DFT results

* GaAlO$_3$(0001) surface in R$\bar{3}$, 8.8 Å thick film: HSE06@PBE electron affinity 2.4 eV
* Al in Fm-3m, (111) surface, 16.3 Å film: r²SCAN electron work function 4.1 eV [experiment: work function 4.3 eV (single crystal, (111) face)]
* GeBiSbTe4 in No. 160: r2SCAN+rVV10 a-axis lattice constant 4.282 Å, cell parameter along the c axis 42.11 Å
* TaNbN$_2$ in P$\bar{6}$m2, neutral nitrogen monovacancy ($\mathrm{V_{N}}$), 36-atom host supercell, chemical potentials taken from the elemental phases: PBEsol (remark: doubtful: it includes the strain energy of another functional's geometry) formation enthalpy 4.9 eV
* 3R-WS2 in R3m, sheet, 3 layers: HSE06@PBE (remark: doubtful) ionization energy 5.3 eV [experiment: WS2 (R3m): ionisation energy 5.74 eV (film, 1 layer)]
* chalcostibite CuSbS$_2$(100) surface, 12.0 Å thick film: r²SCAN electron affinity 4.8 eV [experiment: CuSbS2 (Pnma): electron affinity 3.43 eV (XPS)]
* BaCaPt$_3$O$_8$ in R3m: HSE06 (remark: doubtful: it includes the strain energy of another functional's geometry) alloy formation enthalpy from the R$\bar{3}$m parent compounds Ca$_2$Pt$_3$O$_8$ and Ba$_2$Pt$_3$O$_8$ 31.99 meV atom⁻¹
* PdNiGe$_2$(010) surface in P2$_1$/m, 7.0 Å thick film: LDA electron work function 4.8 eV
* Ge4Si in C2/m: PBE minimum pair distance r$_{min}$ (H atoms omitted) 2.431 Å
* Al$_2$InGaTe$_2$Se$_2$ in C2: PBEsol (remark: doubtful: the cell and its end members may not have kept one structure) alloy formation enthalpy from the C2 parent compounds In$_3$GaTe$_2$Se$_2$ and Al$_3$GaTe$_2$Se$_2$ -54.69 meV atom⁻¹
* BaAgAs in P6$_3$/mmc: HSE06 calculated bandgap 0.6 eV
* InGaAlP$_3$ in Cm, neutral phosphorus monovacancy ($\mathrm{V_{P}}$) (next to 1 Al, 2 Ga and 1 In), 36-atom supercell, +1.6% in-plane biaxial strain, (100)-oriented in the ordered crystal's frame: PBEsol (remark: doubtful) net magnetic moment of the simulation cell (spin only) 0.216 μB, largest local spin magnetic moment μ$_{spin}$ 0.024 μB
* Cd$_2$PI(11$\bar{2}$0) surface in P3m1, 6.5 Å thick film: HSE06@PBE calculated bandgap 2.3 eV
* CdSn$_5$O$_6$ in Pmm2: r2SCAN+D3(BJ) a-axis lattice constant 3.783 Å, b 11.35 Å, cell parameter along the c axis 4.692 Å
* ScSi$_2$TaO$_8$ in I$\bar{4}$m2, gallium incorporated on the silicon sublattice ($\mathrm{Ga_{Si}}$) (site 2 of 2), 1 out of 6: r²SCAN net magnetic moment of the simulation cell (spin only) 0.999 μB, largest local spin magnetic moment μ$_{spin}$ 0.133 μB
* BaHg(110) surface in Pm$\bar{3}$m, 11.6 Å thick film: PW91 (remark: doubtful: it includes the strain energy of another functional's geometry) E$_{surf}$ 0.4 J m-2
* CdZn$_4$S$_4$Se in R3m: PET-OMAD-S (machine-learned potential) formation enthalpy -0.7 eV per atom
* SrLaGaO$_4$ in Imm2, neutral gallium-on-strontium antisite defect ($\mathrm{Ga_{Sr}}$), (100)-oriented, in-plane biaxial strain of -1.5%, supercell size 35 atoms: WC net magnetic moment of the simulation cell (spin only) 1 μB, largest local spin magnetic moment μ$_{spin}$ 0.507 μB
* Sr2HfZrO6 in I4/m, (100) surface, 5.8 Å film: PBE ionization energy 5.3 eV
* CoNiCuAl$_3$(010) surface in Amm2, 4.1 Å thick film: r²SCAN E$_{surf}$ 1.7 J m-2
* Cd$_3$Hg$_3$Se$_2$Te$_4$ in P1: r²SCAN a-axis lattice constant 4.550 Å, b 7.871 Å, cell parameter along the c axis 12.00 Å
* YNbO$_4$(100) surface in P2$_1$, 10.2 Å thick film: HSE06+D3(BJ)-ATM calculated bandgap 4.2 eV [experiment: bulk YNbO4 (monoclinic fergusonite, C2/c): band gap 4.56 eV (powder, 300 K, diffuse reflectance)]
* TiNiSi$_2$(100) surface in Pmn2$_1$, 7.6 Å thick film: r2SCAN+rVV10 electron work function 4.4 eV
* NbS$_2$Cl$_2$ in C2/m, neutral sulfur-on-chlorine antisite defect ($\mathrm{S_{Cl}}$), 30-atom host supercell, chemical potentials taken from the elemental phases: PET-OMat-S+D3(BJ) (machine-learned potential) formation enthalpy 1.6 eV